Computed values

| Formula | Space group | System | Method | Remark | Result | measured |
|---|---|---|---|---|---|---|
| C2F6Zn | P21/c | at 2 GPa | HSE06+BSE | - | ground-state direct-exciton binding energy 2.262 eV; energy of the lowest optically active exciton 5.071 eV; index of refraction at 589 nm (excitons included) 1.625 | - |
| MoPt4Se10 | C2/m | - | r²SCAN+rVV10 | - | DOS within ~0.4 eV of E$_F$ 0.227 states/eV per atom; spin polarization P close to the Fermi level 46.10 %; largest local spin magnetic moment μ$_{spin}$ 2.004 μ_B | - |
| SbBS | R-3m | - | DFT (r2SCAN) | doubtful: it includes the strain energy of another functional's geometry | ΔH$_f$ 0.5 eV per atom | - |
| In$_2$F$_3$ | C2/m | - | DFT (r2SCAN) | - | onset of the high-absorption region (α ≥ 10/μm) 2.708 eV; R at 589 nm 18.44 %; index of refraction at 589 nm 2.504; absorption index k at 589 nm 0.042; index of refraction at 193 nm 1.117; absorption index k at 193 nm 0.845 | - |
| Al$_6$Si$_5$ | R$\bar{3}$c | +1% uniaxial deformation along [0001] | DFT (r2SCAN) | - | V/N 19 Å³ per atom | - |
| UCo$_2$Ge$_2$ | P4/mmm | - | DFT-PBEsol | - | V/N 15 Å³ per atom | UCo2Ge2 (I4/mmm): volume = 15.81 Å³/atom (diffraction) |
| BaHfP2O8 | P-3m1 | - | HSE06+BSE | - | ground-state direct-exciton binding energy 1.218 eV; energy of the lowest optically active exciton 5.465 eV; onset of the high-absorption region (α ≥ 10/μm) 5.344 eV; R at 589 nm 7.413 %; index of refraction at 589 nm 1.748 | - |
| Sc3S | Cmcm | +3% uniaxial strain along [010], other dimensions held | DFT-PBEsol | - | DOS within ~0.2 eV of E$_F$ 0.959 states/eV per atom; strain energy 5.135 meV atom⁻¹; uniaxial normal stress (compression negative) 2.968 GPa | - |
| C$_{28}$H$_{14}$O$_6$ | P2$_1$/c | pressure: 2 GPa | HSE06+D3(BJ) | - | computed E$_g$ 1.1 eV | - |
| LaAu$_2$ZnGe | P4/nmm | - | DFT-PBEsol | - | V/N 20 Å³ per atom | - |
| MgCu$_2$SiS$_4$ | I$\bar{4}$2m | - | DFT (LDA) | - | V/N 18 Å³ per atom | MgCu2SiS4 (Pmn21): volume = 18.83 Å³/atom (293 K, diffraction) |
| Bi$_3$Sb$_2$S$_2$ | C2/m | - | DFT (LDA) | - | computed E$_g$ 0.0 eV | - |
| HfPdNi$_2$Si$_4$ | Pm | - | DFT-PBEsol | - | DOS within ~0.2 eV of E$_F$ 0.434 states/eV per atom | - |
| Zn3P2O8 | P-1 | -2.25% uniaxial strain along [010] | GW (G0W0@r²SCAN) | doubtful: the pseudopotential, basis or grid may have caused an error | computed smallest direct gap 6.400 eV | - |
| CrCo$_4$Al$_3$ | P4/mmm | - | LDA+SOC | - | net spin moment 0.4 μ_B/atom | - |
| vanadium diselenide | P6$_3$mc | - | r²SCAN+D3(BJ) | - | ΔH$_f$ -0.8 eV per atom | - |